First-principles data

lithium manganese ruthenium oxide LiMn2RuO6 in R3 by r²SCAN => ρ_calc 5.35 g cm⁻³, energy relative to competing phases 43 meV/atom, E_coh 4.96 eV per atom
SiC in Cmc2_1 by r²SCAN => ρ_calc 3.12 g cm⁻³, energy relative to competing phases 82 meV/atom, E_coh 6.36 eV per atom [experiment: SiC (4H, P63mc): density = 3.211 g/cm³; SiC (phase not stated): cohesive energy = 283 kcal/mol, or 6.14 eV per atom (heat of vaporization)]
LiAuI4 in P21/c by optB86b-vdW => atomic volume 33.5 Å^3/atom [experiment: volume = 33.09 Å³/atom (diffraction)]
silver cobalt fluoride AgCo2F6 in P1 by r2SCAN+U => net magnetization 0.11 μ_B/atom
La2Pt2Pb intermetallic in P4/mbm by PBE => formation energy from the elements -1.03 eV per atom
rubidium sodium thallium fluoride Rb2NaTlF6 in Fm-3m by r2SCAN+rVV10 => ρ_calc 5.11 g cm⁻³, energy relative to competing phases -24 meV/atom, E_coh 3.74 eV per atom
barium zirconium selenide BaZrSe3 in P-1 by r2SCAN+rVV10 => formation energy from the elements -1.89 eV per atom
LuMgRh4Sn2 intermetallic in R-3m by r²SCAN => ρ_calc 10.68 g cm⁻³, energy relative to competing phases 16 meV/atom, E_coh 5.04 eV per atom, density of states at the Fermi energy 0.54 per eV per atom